First-principles data

## RhRu6Pt (space group P-6m2), on the lattice of RhCo6Pt
TPSS results
computed band gap: 0.00 eV

## BaCaGeS4 (space group P21/m), -3% uniaxial strain along [100]
N12-SX results
computed band gap: 3.67 eV

## Y3Hg2Al7 (space group R-3m)
r2SCAN meta-GGA results
computed band gap: 0.00 eV

## KAuTeSe2 (space group C2/c)
HSE06 hybrid DFT results
computed band gap: 1.15 eV

## Mo2Nb4C3 (space group P3m1, trigonal)
HSE06 hybrid DFT results
computed band gap: 0.00 eV

## Au2PdCoFe4 (space group I4/mmm, tetragonal)
DFT (PBEsol) results
computed band gap: 0.00 eV

## Mg2ZnAs2 (space group Ibam)
HSE06 hybrid DFT results
remark: doubtful
computed band gap: 0.31 eV

## AuAgRb2Cl5F (space group Fmm2, orthorhombic)
revTPSS results
computed band gap: 1.08 eV

## delta-Sb2Te, +1.5% axial strain in the [11-20] direction
HSE06+D3(BJ) results
computed band gap: 0.00 eV

## Mg5SrTe6 (space group C2/m, monoclinic)
r2SCAN meta-GGA results
computed band gap: 1.42 eV

## VNbCaO6 (space group Cm, monoclinic)
HSE06 hybrid DFT results
computed band gap: 4.06 eV

## Pt2In (space group P63/mmc), on the lattice of Ni2In
r2SCAN meta-GGA results
computed band gap: 0.00 eV

## Mo2IrCo2Pt3 (space group Pmm2)
v2-sregTM results
computed band gap: 0.00 eV

## PbAgOBr (space group P4/nmm, tetragonal), pressure: 4 GPa
mTASK results
computed band gap: 1.83 eV

## CrMnSnO6 (space group P312, trigonal)
SCAN+rVV10 results
computed band gap: 0.00 eV

## monoclinic NbTe2 (space group C2/m), +4.5% biaxial strain in the (010) plane
HSE06 hybrid DFT results
computed band gap: 0.00 eV
experiment: unstrained NbTe2 (C2/m): band gap = 0 eV (a metal, no gap)

## Au2V (space group Cmcm, orthorhombic), -3% axial strain in the [100] direction
PBEsol+DMFT results
computed band gap: 0.00 eV

## Cs2Ge2Se5 (space group P21/c)
r2SCAN+rVV10 results
computed band gap: 2.29 eV

## CSe2 (space group P4_2/mnm, tetragonal)
GW (G₀W₀@HSE06) results
computed band gap: 4.53 eV

## Zn4PdPt5 (space group P4/mmm, tetragonal)
PBEsol+SOC results
computed band gap: 0.00 eV

## C4H10Cl2N10Zn (space group C2/c)
DFT-LDA results
computed band gap: 4.22 eV

## YVO4 (space group I41/amd)
DD-r2SCANH results
computed band gap: 5.34 eV
experiment: band gap = 3.8 eV (zircon, single crystal, optical absorption and reflectance)

## InAuNi2 (space group P4_2/mmc, tetragonal)
DFT (PBEsol) results
computed band gap: 0.00 eV

## C5H5NO3S (space group P2_1/c, monoclinic)
rMS-RPBEl results
computed band gap: 3.04 eV